Ag7 In3 (space group No. 156) ((0001) plane strained biaxially by -0.75%) was studied in PBE+D3(BJ), where its cell volume per atom equals 19 A^3/atom.
Within DFT (PBEsol), Cu2 Ga1 In1 O4 (space group No. 12) (at 5 gigapascals) (remark: without LO-TO splitting) is found to have a highest Γ-point phonon frequency of 707 cm⁻¹.
Within DFT (PBEsol), CuAlNCl (space group R3m) is found to have an average DOS within approximately ±0.2 eV of the Fermi level of 0.462 states/eV per atom and a ⟨v$_{F}$⟩ of 2.477 10⁵ m/s.
Nb1 O8 Sn1 Zr2 (space group No. 38) was studied in MACE-MPA-0 (machine-learned potential) (remark: without LO-TO splitting), where its highest Γ-point phonon frequency equals 654 cm⁻¹.
N2 Nb1 Ta1 (space group No. 187) was studied in MS2, where its average DOS within approximately ±0.2 eV of the Fermi level equals 0.049 states/eV per atom.
Ca1 Hf2 O6 Sn1 (space group No. 123) was studied in HSE06@PBE, where its computed direct gap E$_{g}$,dir equals 4.050 eV.
Within r2SCAN meta-GGA, Hf1 Mo1 N2 (space group No. 164) (ε_[1-100] = +0.75%, uniaxial) is found to have a computed energy band gap of 0.0 eV.
In the lab, Bi3 Sr4 (I-43d) shows a volume of 36.81 Å³/atom (diffraction). Bi3 Sr4 (space group No. 220) was studied in DFT (PBE), where its cell volume per atom equals 38 A^3/atom.
Within DFT-LDA, RhCoAs (space group Pnma) (+3.6% uniaxial strain along [010]) is found to have a net magnetic moment μ of 0.0 Bohr magnetons per atom.
Within DFT (PBEsol), Ba1 Hf1 O6 Sr1 Ti1 (space group No. 216) (-2.4% biaxial (001) strain at constant perpendicular cell length) is found to have a computed energy band gap of 2.5 eV.
Cd1 Mn1 Se2 (space group No. 164) was studied in r2SCAN meta-GGA (remark: not the ground state), where its largest local magnetic moment (spin contribution) equals 4.436 μ_B.
As measured, B2 Co3 Y1 (P6/mmm) has a volume of 11.18 Å³/atom (diffraction). Within MACE-MPA-0 (machine-learned potential), B2 Co3 Y1 (space group No. 191) is found to have a cell volume per atom of 11 A^3/atom.
Within DFT (PBEsol), Pd1 Pt1 Se2 Te2 (space group No. 6) (ε_[010] = +2.4%, uniaxial) is found to have a lattice constant a of 4.859 Å, a cell length b of 4.003 Å, a c lattice constant of 6.720 Å, a crystallographic density D$_{x}$ of 9.081 g/cm^3, a mean distance to the closest neighbouring atom of 2.593 Å and a minimum first-shell distance around Pd of 2.583 Å.
Within GFN1-xTB (tight binding), InGaN2 (space group P3m1) (-1% biaxial strain in the (0001) plane) is found to have a cell volume per atom of 15 A^3/atom.
C1 Na2 Se1 Zn2 (space group No. 99) (ε_[110] = +3%, uniaxial) was studied in DFT (PBEsol) (remark: doubtful), where its harmonic mean of the directional hole effective masses equals 0.758 m_e.
copper dialuminide (space group No. 139) was studied in vdW-DF-C09, where its average DOS within approximately ±0.2 eV of the Fermi level equals 0.336 states/eV per atom and its ⟨v$_{F}$⟩ equals 11.71 10⁵ m/s.
Fe4 Ge1 Mg1 O8 (space group No. 216) (spin-unpolarized) was studied in r2SCAN meta-GGA, where its average DOS within approximately ±0.4 eV of the Fermi level equals 1.104 states/eV per atom.
Within HSE06@PBE, cubic perovskite rubidium zinc fluoride (space group No. 221) ((110) plane strained biaxially by +1%) is found to have a computed energy band gap of 6.3 eV.
Within DFT (PBEsol), Br3 Cl3 Cu2 Rb2 (space group No. 8) (in the Cs$_{2}$Cu$_{2}$Cl$_{3}$Br$_{3}$ lattice) is found to have a largest local magnetic moment (spin contribution) of 0.418 μ_B.
As measured, KNbO3 (orthorhombic perovskite, Amm2) has a formation enthalpy of -1336 kJ/mol (powder, 298 K, oxide melt solution calorimetry with thermochemical cycle). KNbO3 (space group Pm-3m) was studied in BLYP (remark: doubtful: it includes the strain energy of another functional's geometry), where its formation energy from the elements equals -2.5 eV atom⁻¹.
Within PET-OMat-S+D3(BJ) (machine-learned potential), CuAu-ordered Ga$_{2}$AsP ((001) plane strained biaxially by -3%) is found to have a cell volume per atom of 21 A^3/atom.
Within r2SCAN+SOC, lithium osmate (space group No. 167) ((0001) plane strained biaxially by +3%) is found to have a cell volume per atom of 10 A^3/atom.
Mo1 Nb2 W1 (space group No. 25) ((001) plane strained biaxially by -1%) was studied in MACE-MPA-0 (machine-learned potential), where its elastic strain energy equals 3.756 meV atom⁻¹ and its ⟨σ$_{∥}$⟩ (tension positive) equals -3.634 GPa.
As4 Cr3 Mn1 (space group No. 10) was studied in DFT (PBEsol), where its net magnetic moment μ equals 1.2 Bohr magnetons per atom.
Sc2ZrAs2S2 (space group Pmmm) was studied in DFT (PBEsol), where its cell volume per atom equals 21 A^3/atom.
Within DFT (PBEsol), Se2 Te2 Ti5 (space group No. 12) ((100) plane strained biaxially by -1.2%) is found to have an average DOS within approximately ±0.2 eV of the Fermi level of 0.705 states/eV per atom, an elastic strain energy of 2.281 meV atom⁻¹ and a ⟨σ$_{∥}$⟩ (tension positive) of -1.690 GPa.
F1 K2 Te2 Y1 (space group No. 65) was studied in PET-MAD-S 1.6 (machine-learned potential), where its minimum optical phonon frequency ω$_{min}$ at the Γ point (imaginary modes negative) equals 17.01 cm⁻¹.
La1 Mg1 O4 Sc1 (space group No. 107) was studied in AM05, where its computed energy band gap equals 2.8 eV.
Experiment gives LiNbO3 (R3c) an optical gap of 3.83 eV (optical absorption). lithium niobate (space group No. 12) was studied in HSE06@PBE, where its computed energy band gap equals 5.6 eV.
Within PBE+D3(BJ), O4 Sn3 Zn1 (space group No. 25) ((001) plane strained biaxially by -0.75%) is found to have a minimum optical phonon frequency ω$_{min}$ at the Γ point (imaginary modes negative) of 62.62 cm⁻¹, an average ε$_{∞}$ of 7.503 and a mean long-wavelength refractive index of 2.739.
Within DFT (PBEsol), Ge3 Si5 (space group No. 215) is found to have a minimum optical phonon frequency ω$_{min}$ at the Γ point (imaginary modes negative) of 96.30 cm⁻¹.
Within PET-OMat-S (machine-learned potential), Ni1 Ru2 (space group No. 164) is found to have a minimum optical phonon frequency ω$_{min}$ at the Γ point (imaginary modes negative) of 108.7 cm⁻¹.